Calculated properties

InBi2Te4 [R3m] (R3m order with 10% unlike pairs) was studied in r²SCAN+D3(BJ), where its volume per atom equals 33.0 Å3/atom.
HfMnCrO₆ [No. 149] was studied in SCAN (remark: doubtful: it includes the strain energy of another functional's geometry), where its formation energy equals -2.71 eV/atom.
Within DFT-r2SCAN, HfSnS₂Te₂ [No. 74] (-1.2% (001) biaxial strain) is found to have an average DOS within approximately ±0.4 eV of the Fermi level of 0.263 states/eV per atom, a strain energy per atom of 1.513 meV per atom and a mean in-plane stress (negative in compression) of -0.682 GPa.
Within SevenNet-0 (machine-learned potential), CoPdPt₆Ge₄ [No. 6] (remark: doubtful: it relaxed to a cell whose proportions differ from the given one's by over 8%) is found to have a lowest optical-branch frequency at the BZ center (negative for an imaginary mode) of 29.39 cm-1.
C4H3BrN2 [P21/c] was studied in HSE06+D3(BJ), where its CBM effective mass equals 3.54 m0.
CaLaGa₄ [No. 216] was studied in mBEEF, where its volume per atom equals 21.0 Å3/atom.
Within MVS, Fr₂AsOF₅ [No. 107] (under uniaxial strain of -1.6% in the [110] direction) (remark: doubtful) is found to have a mh* (harmonic average over directions) of 3.317 m0.
As₂Se₅ (arsenic pentaselenide) [No. 12] (keeping the As₂Te₅ lattice) was studied in TM, where its average DOS within approximately ±0.2 eV of the Fermi level equals 0.322 states/eV per atom.
FrRbK₂Cl₄ [No. 10] was studied in DFT-r2SCAN (remark: doubtful), where its mh* (harmonic average over directions) equals 1.804 m0.
Within DFT-r2SCAN, La5KS8 [I-4] is found to have a mh* (harmonic average over directions) of 0.763 m0.
Within r²SCAN+D3(BJ), C₁₀H₁₈Br₂N₄Te₂Sn [No. 2] is found to have a formation energy of -0.16 eV/atom.
Within DFT-PBEsol, AgCuHgGeTe₄ [No. 5] (I4̄-type ordering) is found to have a lattice constant a of 8.860 angstrom, a lattice constant b of 12.05 angstrom, a c lattice constant of 6.266 angstrom, a mass density of 6.703 g/cm^3 and an average nearest-neighbor distance of 2.608 angstrom.
Within DFT-PBEsol, Na₂YScTe₄ [No. 10] is found to have a bulk modulus K of 34 GPa.
ZrSi₇C₃Ge₅ [No. 160] was studied in DFT-PBEsol, where its formation energy equals 0.24 eV/atom.
Within rMGGAC, C₇H₈N₄Te [No. 4] (remark: doubtful) is found to have a CBM effective mass of 4.45 m0.
Within optB88-vdW, V7Mo2 [C2/m] (at 6 GPa) is found to have an average DOS within approximately ±0.2 eV of the Fermi level of 1.348 states/eV per atom.
Y₅ScFe₂O₂ [No. 38] was studied in SOGGA, where its calculated VBM–CBM gap equals 0.00 eV.
CoAu₂CuIn [No. 156] was studied in DFT-PBEsol, where its magnetization M equals 0.22 μ_B/atom.
RhSn₂ [No. 64] (under uniaxial strain of -1% in the [100] direction) was studied in DFT-r2SCAN (remark: doubtful: the average over energy may be far from the value at the Fermi level itself, and can even change the other way), where its average DOS within approximately ±0.4 eV of the Fermi level equals 0.356 states/eV per atom.
Within DFT-PBEsol, SnSi₄O₉ [No. 5] (pressure: 3 GPa) is found to have a volume per atom of 10.9 Å3/atom.
Within DFT-r2SCAN, Sr₂AlTaO₆ (strontium aluminum tantalate) [No. 123] (P4/mmm site ordering, fraction of unlike pairs = 33%) is found to have a volume per atom of 12.1 Å3/atom.
C₁₇H₂₂B₁₀ [No. 2] (pressure: 0.5 GPa) was studied in HSE06+D3, where its lattice constant a equals 6.690 angstrom, its lattice constant b equals 11.58 angstrom, its c lattice constant equals 12.46 angstrom, its mass density equals 1.286 g/cm^3, its average nearest-neighbor distance equals 1.164 angstrom and its minimum first-shell distance around B equals 1.175 angstrom. When C17H22B10 (P-1) is measured, a = 6.971, b = 11.76, c = 12.98 Å (single crystal, 293 K, single-crystal X-ray diffraction, on the paper's own axes).
Within revTPSS, TaW₃S₈ [No. 44] (pressure: 3 GPa) is found to have an average DOS within approximately ±0.4 eV of the Fermi level of 0.240 states/eV per atom.
Within DFT-PBEsol, MgLaIrGe₂ [No. 119] (under uniaxial strain of +2.4% in the [001] direction) is found to have an average DOS within approximately ±0.2 eV of the Fermi level of 0.469 states/eV per atom, a strain energy per atom of 4.561 meV per atom and a tension-positive uniaxial stress of 3.231 GPa.
Zn3CuO4 [P-43m] was studied in DFT-PBEsol, where its volume per atom equals 11.7 Å3/atom.
Ta₂CrGe₃C₆ [No. 156] was studied in SCAN (remark: doubtful: it includes the strain energy of another functional's geometry), where its formation energy equals 0.34 eV/atom.
Within WC, LuVNO [P4/mmm] is found to have a calculated VBM–CBM gap of 0.32 eV.
Within SCAN0, YLuN2 [P-3m1] (+2.4% biaxial strain in the (0001) plane, other dimensions held) is found to have a calculated VBM–CBM gap of 1.95 eV.
TaPd5Zn4 [P4/mmm] was studied in MACE-MPA-0 (machine-learned potential), where its volume per atom equals 14.9 Å3/atom.
FeRh4AuGa2 [P4/mmm] (-3% biaxial strain in the (001) plane) was studied in PET-OMat-S (machine-learned potential) (remark: doubtful: it relaxed to a cell whose proportions differ from the given one's by over 8%), where its strain energy per atom equals 5.899 meV per atom and its mean in-plane stress (negative in compression) equals -1.816 GPa.
Within DFT-HSE06, AsNO [No. 24] (keeping the PNO lattice) is found to have a bulk modulus K of 79 GPa.
LiVTe₂ [No. 194] was studied in DFT-r2SCAN, where its volume per atom equals 21.8 Å3/atom.